Calculated properties

Co3Pt2Pd (P4/mmm, #123), +0.8% uniaxial strain along [110] / SevenNet-l3i5 (machine-learned potential) / uniaxial stress σ (positive in tension) 0.970 GPa
CuFe7C2 (P4/mmm, #123), -1.5% biaxial strain in the (001) plane, other dimensions held / DFT-LDA / net magnetization 1.3 Bohr magnetons per atom
Co2SSb2O (Pm, #6), +1.5% biaxial strain in the (010) plane, other dimensions held / GGA-PBEsol / computed energy gap 0.0 eV
Y2Tl5In (I4/mmm, #139) / GGA-PBE / V/N 27 Å3/atom
cubic silver metaniobate, on the lattice of NaNbO3 / HSE06 hybrid DFT / computed smallest direct gap 2.892 eV [expt.: AgNbO3 (Pbcm): optical gap = 2.8 eV (roughly, at an unstated temperature, by optical absorption, on a polycrystal)]
TaNb6C7 (R-3m), +3% uniaxial strain along [11-20] / PET-MAD-S 1.6 (machine-learned potential) / V/N 11 Å3/atom
beta-trisilicon tetranitride / DFT-LDA / a-axis lattice constant 7.590 Å / cell length c 2.898 Å / ρ 3.222 g/cm³ / mean nearest-neighbor separation 1.728 Å [expt.: a = 7.608, c = 2.911 Å (hexagonal, 298 K, hexagonal form with the shorter c axis), density = 3.2 g/cm³ (β, whisker)]
GeSn2N4 (P2_1/m, #11), +3% uniaxial strain along [001] / r2SCAN meta-GGA (remark: doubtful) / directional harmonic mean hole mass ⟨1/m_h*⟩⁻¹ 4.189 m_e
Na6CTe (Pmmm, #47) / PET-OMAD-S (machine-learned potential) (remark: without LO-TO splitting) / ω_max(Γ) 314 cm-1
Ce2SnS5 (Pbam, #55), +1% biaxial strain in the (100) plane / CHGNet 0.3.0 (machine-learned potential) (remark: doubtful: it relaxed to a cell whose proportions differ from the given one's by over 8%) / elastic strain energy 1.007 meV per atom / mean in-plane stress σ_∥ (positive = tensile) 0.719 GPa
Y2FeCo3B4 (C222, #21) / r2SCAN meta-GGA / electronic DOS in a window of about ±0.2 eV centered on the Fermi energy 0.370 states/eV per atom
Al8N5P3 (P3m1, #156) / PBE+D3(BJ) / electronic DOS in a window of about ±0.4 eV centered on the Fermi energy 0.290 states/eV per atom